Calculated properties

[r2SCAN meta-GGA] hafnium chromium zinc carbide (Hf2Cr4Zn3C3) in #15: volume = 12.4 Å³/atom
[r2SCAN meta-GGA] intermetallic YNi2RuGa4 in #166: volume = 15.6 Å³/atom
[r2SCAN meta-GGA] FrAmO2 in P63/mmc: volume = 20.5 Å³/atom
[r2SCAN meta-GGA] Mg2In8Sn in C2/m: volume = 26.2 Å³/atom
[r2SCAN meta-GGA] zirconium titanium gold nitride (ZrTiAuN) in #63: volume = 14.6 Å³/atom
[r2SCAN+rVV10] C21H14F2OS in #4: volume = 9.9 Å³/atom
[r2SCAN meta-GGA] scandium ruthenium platinum silicide (Sc2RuPt3Si4) in #115: volume = 16.1 Å³/atom
[r2SCAN meta-GGA] intermetallic Sr2Cu2Ga in #71: volume = 24.2 Å³/atom
[r2SCAN meta-GGA] intermetallic Y4NiAl in #216: volume = 25.2 Å³/atom
[r2SCAN meta-GGA] Sc3Au4Si2 in C2/m: volume = 18.1 Å³/atom
[r2SCAN+U] rhombohedral double perovskite OsCrSr2O6: volume = 11.9 Å³/atom
[r2SCAN meta-GGA] potassium gold oxide (K2AuO2) in #139: volume = 20.8 Å³/atom
[r2SCAN+rVV10] Rb3Ge2Br7 in #14: volume = 33.6 Å³/atom; vs measured: volume 34.77 Å³/atom (diffraction)
[r2SCAN+rVV10] C2H12Cl6N6Sn in #15: volume = 13.3 Å³/atom; vs measured: volume 14.21 Å³/atom (298 K, diffraction)
[r2SCAN+rVV10] SnKRbSe2S in #2: volume = 33.2 Å³/atom
[r2SCAN meta-GGA] titanium silver nitride (Ti4AgN2) in #63: volume = 12.8 Å³/atom
[r2SCAN meta-GGA] copper nickel telluride (Cu2NiTe4) in #74: volume = 23.3 Å³/atom
[r2SCAN meta-GGA] NaBaAlF6 in Pna21: volume = 13.8 Å³/atom; vs measured: volume 13.93 Å³/atom (diffraction)
[r2SCAN meta-GGA] intermetallic Hf2TaFe3 in #123: volume = 15.1 Å³/atom
[r2SCAN+rVV10] actinium gallium telluride (Ac5GaTe8) in #82: volume = 35.1 Å³/atom
[r2SCAN+rVV10] francium lead chloride (FrPb2Cl5) in #140: volume = 30.5 Å³/atom
[r2SCAN meta-GGA] Gd3IO8 in #63: volume = 12.8 Å³/atom
[r2SCAN meta-GGA] intermetallic MnNi4Zn7 in #2: volume = 12.4 Å³/atom
[r2SCAN meta-GGA] Ba3CaSn2 in Ibam: volume = 42.9 Å³/atom